Calculated properties

With LDA, we obtain for L21 InCu2Sc a calculated electronic band gap of 0.00 eV.

With GW (G₀W₀@PBEsol), we obtain for KI (space group Fm-3m) a calculated lowest direct band-gap energy E_dir of 6.139 eV. Experimentally, it has a band gap of 6.3 eV.

With PBEsol, we obtain for tetragonal ordered Ti0.5Hf0.5C (space group I4_1/amd) a softest optical mode frequency at q = 0 (negative if unstable) of 174.2 1/cm, a phonon-limited basal-plane resistivity at 300 K of 18.15 uOhm cm, a c-axis electron-phonon resistivity at 300 K of 15.56 uOhm cm, an electron-phonon coupling strength λ of 0.206 and an electronic mean free path at T = 300 K of 18.21 nm.

Calculations on SiC (space group Cmmm) (+4.5% shear strain between [010] and [100]) with PBE+D3(BJ) yield a bulk modulus of 116 GPa. Experimentally, unstrained SiC (phase not stated) has a bulk modulus of 220 GPa (approximate).

Calculations on barium metal-I with LDA yield an atomic volume of 49.7 Å³/atom. In the lab, Ba (Im-3m) shows a volume of 62.50 Å³/atom (5 K, diffraction).

With r2SCAN, we obtain for Mg2Cd (space group Fm-3m) a bulk resistivity at room temperature of 6.7 uOhm cm.

Calculations on hexagonal MgSrSi (space group P-6m2) with r2SCAN yield a DOS near EF (about ±0.2 eV) of 0.276 states/eV per atom, a Fermi velocity averaged over the Fermi surface of 2.803 10⁵ m/s, a GH of 25.66 GPa, a VRH Young's modulus of 63.40 GPa, an elastic modulus C11 of 96.33 GPa and an elastic modulus C12 of 34.03 GPa.

Calculations on ScGaAlN3 (space group P3m1) with PBEsol yield a static relative permittivity of 38.2.

Calculations on hexagonal sodium antimonide with PBE yield a CBM effective mass of 0.07 m_e.

Calculations on α-lithia (ε_biax = -3% in the (001) plane) with GW (G₀W₀@PBEsol) yield a calculated electronic band gap of 7.46 eV. When unstrained Li2O (Fm-3m) is measured, the band gap is 8.0 eV.

With r2SCAN, we obtain for B2NAs (space group P-4m2) (-1.5% uniaxial strain along [110]) an energy difference ΔE with respect to the unstrained lattice of 2.530 meV/atom and a uniaxial stress σ (positive in tension) of -5.436 GPa.

With PBEsol, we obtain for CsRb3F4 (space group Pm-3m) an E_form of -2.67 eV atom⁻¹.

With PBEsol, we obtain for tetragonal AlRuTi2 (space group P4/mmm) a DOS near EF (about ±0.2 eV) of 0.979 states/eV per atom, a Fermi velocity averaged over the Fermi surface of 2.395 10⁵ m/s, a GH of 52.72 GPa, a VRH Young's modulus of 142.6 GPa, an elastic modulus C11 of 220.4 GPa and an elastic modulus C12 of 130.1 GPa.

Calculations on hexagonal Al7Mg (space group P-6m2) with EAM (force field) yield an atomic volume of 17.5 Å³/atom.

Calculations on trigonal TiHf2CN2 (space group P-3m1) with r2SCAN (remark: without LO-TO splitting) yield a highest optical phonon frequency at Γ of 639 1/cm.

Calculations on tetragonal AlB2N2P (space group I-4m2) ([100] axis strained uniaxially by -2.4%) with LDA yield a hole eff. mass (directional harmonic avg.) of 0.336 m_e, an energy difference ΔE with respect to the unstrained lattice of 7.676 meV/atom and a uniaxial stress σ (positive in tension) of -11.24 GPa.

With PBEsol, we obtain for AlB2-type TiB2 (space group P6/mmm) a bulk modulus of 265 GPa. As measured, TiB2 (P6/mmm) has a bulk modulus of 244 GPa.

Calculations on trigonal Al2GaAs3 (space group P3m1) with PBE+D3(BJ) yield an atomic volume of 22.8 Å³/atom.

Calculations on cubic NiSc (space group Pm-3m) (at 8 GPa) with LDA yield an atomic volume of 13.9 Å³/atom. Experimentally, NiSc (Pm-3m) at ambient pressure has a volume of 15.94 Å³/atom (diffraction).

Calculations on tetragonal ZnCsPS4 (space group I-4) with PET-OMat-S+D3(BJ) (machine-learned potential) yield an E_form of -0.67 eV atom⁻¹.

With PBEsol, we obtain for CsK3F4 (space group Pm-3m) a static relative permittivity of 12.1.

With PBE+D3, we obtain for fluorite-type Ga2Au (at 5 GPa) an atomic volume of 18.0 Å³/atom. As measured, Ga2Au (Fm-3m) at ambient pressure has a volume of 18.57 Å³/atom (diffraction).

With PBEsol, we obtain for rhombohedral ordered Mg0.5Zn0.5O (space group R-3m) an elastic modulus C33 of 318.4 GPa, an elastic modulus C44 of 69.16 GPa, a polycrystalline Poisson's ratio ν (Hill average) of 0.289, a polycrystalline longitudinal elastic wave velocity vl of 7.340 km s⁻¹, a transverse acoustic velocity vT in polycrystalline form of 3.995 km s⁻¹ and a Debye temperature from elastic constants of 625.8 K.

Calculations on BaSrPd4As4 (space group Cmmm) with RPBE yield a DOS near EF (about ±0.4 eV) of 0.431 states/eV per atom.